First-principles data

* C3 Hf1 Ti1 W1 in Imm2: PET-OMAD-S (machine-learned potential) volume 10.7 Å³/atom
* Ga1 Ge2 Mg1 Y1 in P3m1: r2SCAN volume 21.7 Å³/atom
* Cu2 Se3 Si1 in Cmc21: PBEsol volume 20.3 Å³/atom
* As2 Li3 Y1 in P-3m1: r2SCAN volume 17.4 Å³/atom
* AlB4N4P in R3m: BEEF-vdW volume 8.0 Å³/atom
* 3R-MoSe2 in R3m: rVV10 volume 21.3 Å³/atom
* KHS in P21/m: vdW-DF3-opt1 volume 21.7 Å³/atom
* Al5 As3 In1 P3 in P3m1, under biaxial strain of -3% in the (0001) plane: r²SCAN+D3(BJ) volume 21.3 Å³/atom
* MoN2 (molybdenum dinitride) in P63/mmc: mBEEF volume 9.4 Å³/atom
* Hf1 P2 Ru2 in I4/mmm: PBEsol volume 14.3 Å³/atom
* Zr2AlC in C2/m: r2SCAN volume 17.3 Å³/atom
* InP (indium phosphide) in P63/mmc, pressurized to 2 GPa: r2SCAN volume 20.6 Å³/atom; vs experimental value: InP (F-43m) at ambient pressure: volume = 25.41 Å³/atom (diffraction)